First-principles data

Au3Bi [Pmmn], (100) surface, 7.0 Å film
functional: MS2
density of states within about 0.2 eV of the Fermi level: 0.433 states/eV per atom

FeNiB2(100) [Pmn2_1], 7.7 Å thick film
functional: RPBE
remark: doubtful
density of states within about 0.2 eV of the Fermi level: 0.513 states/eV per atom

MgCdSTe [P3m1], Cu substituting for Mg, under +1% of biaxial strain in the (0001) plane (on the ordered crystal's own axes), 1 in 9
functional: HSE03
calculated widest gap near the Fermi level: 0.625 eV
calculated gap between filled and empty levels: 0.330 eV
largest spin moment on one atom: 0.272 μB

Cs2PdF6 [Fm-3m]
functional: PBEsol
volume: 19.9 Å³/atom
experimental value: volume = 20.25 Å³/atom (diffraction)

Na2MgPb(10-10) [P6_3/mmc], 17.8 Å thick film
functional: TPSS
remark: doubtful: it includes the strain energy of another functional's geometry
surface energy: 0.63 J/m2

ZrNb3C4(11-20) [R-3m], 6.4 Å thick film
functional: PET-OMAD-S (machine-learned potential)
surface energy: 3.32 J/m2

RbMgBO3 [P6_3/mmc], Zn at the B position, substitution level 1/6
functional: TPSS
remark: doubtful: it includes the strain energy of another functional's geometry
substitution energy: 4.82 eV

PbBi(001) [Fm-3m], 6.4 Å thick film
functional: WC
remark: doubtful: it includes the strain energy of another functional's geometry
surface energy: 0.20 J/m2

TiNb3Mo2C3 [P3m1]
functional: LAK
remark: doubtful: it includes the strain energy of another functional's geometry
formation energy: -0.47 eV/atom

Zr2InN3 [Immm]
functional: PBEsol
remark: doubtful: it includes the strain energy of another functional's geometry
formation energy: -1.09 eV/atom

PtNiSi2(010) [Pmc2_1], 5.9 Å thick film
functional: PBE
density of states within about 0.2 eV of the Fermi level: 0.636 states/eV per atom

VMoS2Se2 [P3m1]
functional: PBE+D3(BJ)
lattice constant a: 3.214 Å
lattice constant c: 12.13 Å

zinc-blende ZnS [F-43m], (110) surface, 3.8 Å film
functional: r²SCAN+rVV10
ionization energy: 6.33 eV
experimental value: ionisation energy = 7.5 eV ((110) face, photoemission)

HfTa2C3 [I4/mmm], B at the C position (next to 4 Hf and 2 Ta), substitution level 1/15
functional: PBE
density of states within about 0.4 eV of the Fermi level: 0.292 states/eV per atom

LiO [P-62m], neutral Li vacancy (site 1 of 2), 36-atom cell, Li-rich
functional: SCAN
remark: doubtful: it includes the strain energy of another functional's geometry
formation energy: 3.89 eV

CuHfTiSb3 [Pmm2], neutral Hf-on-Ti antisite defect, supercell size: 24 atoms
functional: LDA
density of states within about 0.4 eV of the Fermi level: 0.590 states/eV per atom

beta-Si3N4(0001), 7.3 Å thick film
functional: r²SCAN
electron affinity: 3.64 eV
experimental value: Si3N4 (amorphous): electron affinity = 2 eV

ordered Hf0.25Ti0.75N [R-3m], W at the Ti position (site 2 of 2), substitution level 1/12
functional: PBE
density of states within about 0.4 eV of the Fermi level: 0.402 states/eV per atom

CaMnSi(100) [P4/nmm], 7.9 Å thick film
functional: PBE
work function: 3.26 eV

CdCl2 [R-3m], two-dimensional (2D) nanosheet, 4 ML
functional: PBE+D3(BJ)
mean distance to the nearest neighbour: 2.649 Å
height between the outermost atoms: 20.53 Å
mean spacing of the layers: 5.874 Å

WN [P6_3mc]
functional: PET-OMat-S (machine-learned potential)
volume: 11.9 Å³/atom
experimental value: WN (P-6m2): volume = 10.23 Å³/atom (diffraction)

ZrS2 [P21/c], (001) surface, 15.6 Å film
functional: PBE
electron affinity: 4.46 eV

SrPd2Ge2(100) [I4/mmm], 8.7 Å thick film
functional: PBEsol
surface energy: 1.04 J/m2

rhombohedral Bi(0001) [R-3m], 11.5 Å thick film
functional: PBEsol
remark: doubtful: it includes the strain energy of another functional's geometry
surface energy: 0.28 J/m2
experimental value: Bi (phase not stated): mean surface energy = 0.55 J/m² (523 K, approximate value)

epsilon-Ti2N(100), 12.4 Å thick film
functional: PBE
work function: 3.28 eV

ordered Ga0.5Al0.5Sb0.5As0.5 [Pm]
functional: PET-OMAD-S (machine-learned potential)
formation energy: -0.22 eV/atom

SnSi5(11-20) [P3m1], 6.0 Å layer with hydrogen surface passivation
functional: HSE06@PBE
electron affinity: 3.09 eV

ZnTe [F-43m]
functional: HSE06
calculated band gap: 2.05 eV
experimental value: band gap = 2.39 eV (2 K)

Cs2PbGeI6 [P4/m]
functional: PBE0
calculated band gap: 2.27 eV

rhombohedral GeTe, Ga at the Ge position, substitution level 1/16
functional: LDA
remark: doubtful: it includes the strain energy of another functional's geometry
substitution energy: -0.11 eV

α-quartz GeO2 [P3121], (0001) surface, 7.5 Å film
functional: PBE
ionization energy: 8.15 eV

TiO2(B) [C2/m]
functional: PBEsol
remark: doubtful: it includes the strain energy of another functional's geometry
formation energy: -3.10 eV/atom
experimental value: TiO2 (phase not stated): formation enthalpy = -944.7 kJ/mol, or -3.264 eV/atom (298 K)